MoN [P6_3mc, #186] by vdW-DF (remark: without LO-TO splitting) => highest optical phonon frequency at Γ 667 cm⁻¹
RhCo11 [Pmm2, #25] by DFT (LDA) => D(E) averaged from about 0.4 eV below to about 0.4 eV above EF 1.179 states/eV per atom, spin polarisation of the electronic states near the Fermi level -20.67 %, max. atomic spin moment ms 1.653 μB
L12 Ni3Ge [Pm-3m, #221] by DFT-PBE => mean Fermi speed 1.647 10⁵ m/s
Cu2NI [I-4m2], at 6 GPa by DFT-PBE => D(E) averaged from about 0.2 eV below to about 0.2 eV above EF 0.634 states/eV per atom, mean Fermi speed 3.576 10⁵ m/s
SrScB4C4 [P4/m, #83], uniaxial strain ε = -2% along [110] by PBE+SOC => D(E) averaged from about 0.2 eV below to about 0.2 eV above EF 0.115 states/eV per atom
SnSi3C2Ge2 [Pmm2, #25] by PET-MAD-S 1.6 (machine-learned potential) (remark: doubtful: it relaxed to a cell whose proportions differ from the given one's by over 8%) => formation energy 0.39 eV/atom
LiPF6 [R-3], +3% biaxial strain in the (0001) plane by GW (G0W0@PBEsol) => calculated Eg 12.59 eV
Ga3AlN4 [Amm2, #38] by DFT-PBE => calculated minimum direct band gap 2.391 eV; vs measured: Ga3AlN4 (alloy, P63mc): band gap = 3.95 eV (film, 106 nm, 300 K, spectroscopic ellipsometry)
LuYO3 [P3m1, #156], (0001) plane strained biaxially by -1% by DFT-PBE => cell volume per atom 13.3 Å³ per atom
Bi3Sb [R3m, #160], (0001) plane strained biaxially by +0.5% by PBEsol+D3(BJ) => lowest zone-center optical phonon frequency (negative if imaginary) 58.35 cm⁻¹
MgZn3S3Te [P3m1, #156] by LAK => calculated Eg 1.13 eV
fluorite-type CoSi2, uniaxial strain ε = +2.4% along [111] by DFT-PBEsol => cell volume per atom 12.6 Å³ per atom; vs measured: unstrained CoSi2 (Fm-3m): volume = 12.87 Å³/atom (diffraction)